Simulation summary

| Formula | Space group | lab value | Functional | Cell volume per atom [Å^3/atom] |
|---|---|---|---|---|
| SmBi | No. 225 | volume = 32.19 Å³/atom (diffraction) | r²SCAN+rVV10 | 32.6 |